First-principles data

Task: estimate the DFT-PBE result for Hf2SnSiO8 in I-4m2, No. 119 (-1.2% uniaxial strain along [110]).
Answer: avg. transverse strain εT 0.444 %

Q: What does DFT-PBEsol give for ZrSiC2 in P3m1, No. 156 (P3m1 order with 25% unlike pairs)?
A: The mean atomic volume is 13 Å^3/atom.

Q: What does DFT-PBE give for FeCoMnNi in P4mm, No. 99 (on the lattice of FeCoPtNi) (remark: doubtful)?
A: The average electron speed at the Fermi level is 2.351 10⁵ m/s.

Task: estimate the PET-MAD-S 1.6+D3(BJ) (machine-learned potential) result for Y2Ga2AlInN6 in P1 (P1 order with 71% unlike pairs).
Answer: mean atomic volume 14 Å^3/atom

When Al2S3 (P61) is measured, the band gap is 4.1 eV.
Task: estimate the HSE06@PBE result for dialuminum trisulfide in Cc, No. 9.
Answer: theoretical electronic band gap 4.0 eV

Measurements on MgH2 (P42/mnm) find a density of 1.45 g/cm³ (tetragonal, 298 K) and a = 4.518, c = 3.023 Å (300 K, synchrotron powder XRD).
Q: What does DFT-PBEsol give for α-magnesium dihydride in P42/mnm, No. 136?
A: The crystal density is 1.456 g cm⁻³, the mean distance to the closest neighbouring atom is 1.925 Å, the unit-cell edge length a is 4.469 Å, the cell parameter along the c axis is 3.005 Å and the average nearest-neighbor distance at the 3-coordinate H site is 1.938 Å.

When TiRu (Pm-3m) at ambient pressure is measured, the melting point is 2403 K.
Q: What does DFT-PBEsol give for B2 TiRu in Pm-3m, No. 221 (at 5 GPa)?
A: The DOS within ~0.2 eV of EF is 0.253 states/eV per atom, the average electron speed at the Fermi level is 7.524 10⁵ m/s and the melting temperature Tm is 2663 K.

Task: estimate the DFT (LDA) result for GeSb2S4 in R3m (on the lattice of GeSb2Se4) (remark: doubtful).
Answer: DOS within ~0.2 eV of EF 0.117 states/eV per atom

Q: What does DFT-PBE give for Ca6MnN5 in P63/mcm (spins alternating (0001) planes)?
A: The largest atomic spin magnetic moment is 1.718 Bohr magnetons.

Q: What does TPSS give for Sr2HfNbO6 in P4/mmm, No. 123 (+2.25% uniaxial strain along [110])?
A: The theoretical electronic band gap is 0.0 eV.

Q: What does WC give for CdSnSeTe in R3m, No. 160?
A: The mean atomic volume is 27 Å^3/atom.

Task: estimate the DFT-PBE result for a sheet of W2SSe3 (-0.5% biaxial strain in its plane).
Answer: mean distance to the closest neighbouring atom 2.520 Å, thickness excluding van der Waals radii 3.849 Å, min. W–1NN distance 2.463 Å and longest W bond length in the first coordination shell 2.803 Å

Task: estimate the MACE-MPA-0+D3(BJ) (machine-learned potential) result for Zn2SnGeO6 in R3.
Answer: GH 86.13 GPa, isotropic Young's modulus in the Voigt–Reuss–Hill (VRH) scheme 224.9 GPa, C11 337.7 GPa, C12 152.2 GPa, C13 124.4 GPa and C33 273.5 GPa

Experimentally, TiOF2 (cubic, Pm-3m) has a band gap of 2.97 eV (powder, UV-Vis diffuse reflectance).
Task: estimate the GW (G₀W₀@PBE) result for titanyl fluoride in P4/mmm, No. 123.
Answer: theoretical electronic band gap 4.2 eV

When MgTi2O5 (Cmcm) is measured, the volume is 11.37 Å³/atom (diffraction).
Q: What does SevenNet-l3i5 (machine-learned potential) give for karrooite (MgTi2O5) in Cmcm?
A: The mean atomic volume is 12 Å^3/atom.

Measurements on unstrained Sc2O3 (cubic, Ia-3) find a density of 3860 kg/m³, or 3.86 g/cm³.
Task: estimate the DFT-PBEsol result for scandium sesquioxide in R-3c, No. 167 (-3% uniaxial strain along [1-100]).
Answer: unit-cell edge length a 5.208 Å, cell parameter along the c axis 14.26 Å, crystal density 4.020 g cm⁻³, mean distance to the closest neighbouring atom 2.038 Å, min. Sc–1NN distance 2.038 Å and longest Sc bond length in the first coordination shell 2.193 Å